First-principles data

HfZr2SiO8 (Cmm2, orthorhombic) | PBE+U | cell volume per atom: 11.7 Å³/atom
Sc3InGa2N6 (C2/m, monoclinic), C2/m ordering, 53% unlike pairs | PET-OMAD-S (machine-learned potential) | cell volume per atom: 10.9 Å³/atom
SnSi6Ge7 (C2), -1% biaxial strain in the (100) plane | PET-OMAD-S (machine-learned potential) | cell volume per atom: 21.8 Å³/atom
ditungsten nitride (I41/amd, tetragonal) | PBEsol | cell volume per atom: 11.9 Å³/atom
PbCdSSe (R3m, rhombohedral), [0001] axis strained uniaxially by +1% | PBEsol | cell volume per atom: 23.9 Å³/atom
Co2B (I4/mcm) | LDA | cell volume per atom: 8.1 Å³/atom; vs expt.: volume 8.85 Å³/atom (diffraction)
CsCl-type CsAu (Pm-3m) | PBE | cell volume per atom: 42.1 Å³/atom; vs expt.: volume 38.71 Å³/atom (diffraction)
natisite-type Li2TiGeO5, at a pressure of 15 GPa | PBEsol | cell volume per atom: 9.5 Å³/atom
Mg2Bi (Fm-3m, cubic) | MACE-MPA-0 (machine-learned potential) | cell volume per atom: 30.4 Å³/atom
nickel (I4/mmm, tetragonal) | EAM (force field) | cell volume per atom: 11.2 Å³/atom; vs expt.: Ni (Fm-3m): volume 10.94 Å³/atom (293 K, diffraction)
fcc zirconium | MACE-MPA-0 (machine-learned potential) | cell volume per atom: 23.3 Å³/atom; vs expt.: Zr (Im-3m): volume 23.72 Å³/atom (diffraction)
W2Mo2Se7Te (Pm, monoclinic), (001) in-plane biaxial strain of -1% | PET-OMAD-S+D3(BJ) (machine-learned potential) | cell volume per atom: 19.0 Å³/atom